Simulation summary

1. L12 Au3Cu, +2% biaxial strain in the (110) plane: HSE (remark: doubtful) density of states within about 0.2 eV of the Fermi level 0.267 states/eV per atom, mean Fermi velocity 10.52 10⁵ m/s
2. Ta2Si [I4/mcm], -1.6% uniaxial strain along [100]: OFR2 density of states within about 0.2 eV of the Fermi level 0.540 states/eV per atom
3. NiPd3 [P4/nmm, tetragonal]: GGA-PBEsol density of states within about 0.2 eV of the Fermi level 1.762 states/eV per atom, spin polarisation near the Fermi level -35.05 %, largest spin moment on one atom 0.758 μB, orbital moment of the most magnetic element 0.068 μB
4. D019 Fe3Ge [P63/mmc]: GGA-PBEsol density of states within about 0.2 eV of the Fermi level 0.718 states/eV per atom, spin polarisation near the Fermi level -25.97 %, largest spin moment on one atom 2.077 μB; vs observed: ordered moment 2 μB (hexagonal kagome, Mn3Sn type, for Fe)